TiMo5IrAg [Pmm2, no. 25] by PBEsol+DMFT => largest lasting moment of a d shell in the paramagnet 0.150 μB, largest instantaneous moment of a d shell 1.780 μB, mass enhancement of the quasiparticles 1.127
ordered Cd0.125Mg0.875S0.625Se0.375 [P3m1, no. 156] by HSE06+BSE => refractive index at 589 nm with excitons 2.313
SrPbWO6 [P312, no. 149] by PET-OMat-S (machine-learned potential) => elastic constant C44 28.35 GPa, Poisson's ratio (Hill average) 0.324, longitudinal speed of sound in a polycrystal 4.221 km/s, transverse speed of sound in a polycrystal 2.156 km/s, elastic Debye temperature 286.1 K
Sc2Zr2BiSb [I4mm], on the lattice of Sc2Ti2BiSb by r2SCAN => lowest optical phonon at the zone centre (negative if imaginary) 77.44 cm⁻¹
VW2N3 [R32, no. 155] by WC => density of states within about 0.2 eV of the Fermi level 0.516 states/eV per atom
V2Nb2CN3 [P4mm, no. 99] by PBEsol => density of states within about 0.2 eV of the Fermi level 0.705 states/eV per atom
MgTa2O6 [P4_2/mnm, no. 136] by HSE06 => computed smallest direct gap 4.495 eV [expt.: band gap = 4.28 eV (absorption edge in optical transmission)]
Rb4HClBr2 [P2/m, no. 10] by LDA (remark: without LO-TO splitting) => highest zone-center phonon frequency 398 cm⁻¹